First-principles data

Formula  Symmetry  Method  Calculated VBM–CBM gap [eV]  measured
orthorhombic OF2 (oxygen difluoride)  Imm2  HSE06  5.11  -
tetragonal Be3As2 (beryllium arsenide)  P-4m2  r2SCAN  0.54  -
trigonal Cs2Hg2ZnSnSb4  P3m1  HSE06  0.00  -
NaCl-type cadmium selenide  -  r²SCANh  0.52  CdSe (hexagonal, point group 6mm): band gap 1.67 eV (single crystal, 298 K, direct)
tetragonal MgAl2SnP4  I-4  DD-RSH-CAM with spin-orbit coupling  2.34  -
RbKSi6As6  Pm  DD-r²SCANH with spin-orbit coupling  1.68  -
monoclinic PbBiHfO4Cl  P21/c  r²SCAN+rVV10  0.96  -
monoclinic YSiHBrF3  P2/m  DD-r²SCANH with spin-orbit coupling  4.65  -
anti-B-sesquioxide-type magnesium nitride  -  r²SCANh  2.82  Mg3N2 (Ia-3): band gap 2.8 eV
Nb2Ni  I4/mcm  r2SCAN  0.00  -
zinc-blende beryllium sulphide  -  evGW0  5.03  band gap 5.5 eV
cubic Zn4TeO7  F-43m  HSE06  1.52  -